Simulation summary

When Ga3 Si5 Zr4 in Cm is calculated with GGA-PBEsol, the V/N is 16.9 A^3/atom.
We ran PET-MAD-S 1.6 (machine-learned potential) on Ag6 Sc1 Y3 in Amm2 and found that its V/N is 21.6 A^3/atom.
We ran SevenNet-l3i5 (machine-learned potential) on bixbyite Al<sub>2</sub>O<sub>3</sub> and found that its V/N is 9.0 A^3/atom. When Al2O3 (R-3c) is measured, the volume is 8.49 Å³/atom (298 K, diffraction).
We ran r²SCAN on Be5Sc in P6/mmm and found that its V/N is 10.4 A^3/atom.
We ran GGA-PBEsol on B2 PtAl and found that its V/N is 14.3 A^3/atom.
When Al2 Ru1 Zr1 in F-43m is calculated with LDA, the V/N is 15.3 A^3/atom.
When TiMoSi2C4 in P3m1 is calculated with GGA-PBEsol, the V/N is 11.6 A^3/atom.
When ordered CaAl<sub>0.5</sub>In<sub>1.5</sub>O<sub>4</sub> in Pm is calculated with HSE, the V/N is 13.0 A^3/atom.